Computed values

r2SCANh predicts that chalcopyrite CdGeP2 has a calculated least direct gap of 1.79 eV, a density of 4.59 g/cm³ and an energy above competing phases of -19 meV/atom. Experiment gives it a band gap of 1.8 eV and a density of 4.48 g/cm³ (chalcopyrite).
r2SCAN+rVV10, against HSE06's band edges gives a nitrogen atom occupying an oxygen lattice site in Ag2SeO4 (No. 70) a defect's deepest level, from the nearer band edge of 1.03 eV and a defect's donor level, below the conduction-band bottom of 1.03 eV.
r2SCAN meta-GGA gives a (211) slab of Y4Ge3 (yttrium germanide) (No. 220) an adsorption energy of H2O by r2SCAN of -1.17 eV.
r2SCAN meta-GGA predicts that the (110) surface of TiNiRh2 (P4/mmm) has a work function of 4.19 eV.
r2SCAN meta-GGA gives intermetallic Nd4NiGa18 (No. 139) a bulk modulus of 78 GPa.
an optimally tuned hybrid with spin-orbit coupling predicts that LiCuIn2Se4 (lithium copper indium selenide) (No. 82) has a calculated band gap of 2.07 eV. Experimentally, LiCuIn2Se4 (alloy, I-42d) has a band gap of 1.5 eV.
r2SCAN+rVV10 predicts that intermetallic HfNi3 (No. 59) has a formation energy of -0.44 eV/atom. When HfNi3 (P63/mmc) is measured, the formation enthalpy is -200 kJ/mol.
r2SCAN+rVV10 gives intermetallic TiBi4 (No. 124) a formation energy of -0.05 eV/atom.
HSE06 hybrid DFT gives CdI2-type MgI2 (P-3m1) a calculated least direct gap of 4.74 eV.
HSE06 hybrid DFT predicts that Mg(SCN)2 (C2/c) has a calculated band gap of 4.21 eV.
r2SCAN meta-GGA predicts that a neutral Zn vacancy in Zn2SiSe4 (I-42m) (Zn-rich) has a formation energy of 3.52 eV.
r2SCANh gives Ca2BiO2(AsO4) (No. 36) a net magnetic moment of 0.00 μB/atom.
r2SCAN meta-GGA predicts that the (001) surface of cotunnite HfO2 (Pnma) has a surface energy of 1.18 J/m2.
r2SCAN+rVV10 predicts that the (11-23) surface of Cd4TeS3 (R3m) has a surface energy of 0.56 J/m2.
r2SCAN meta-GGA gives Li2Mg3Si2 (lithium magnesium silicide) (No. 10) a shear modulus of 45 GPa and a Young's modulus of 105 GPa.
r2SCAN+rVV10 predicts that intermetallic YMnAl (No. 74) has a surface energy of the lowest termination of the easiest face of 1.21 J/m² and a work function of the lowest termination of the easiest face of 3.27 eV.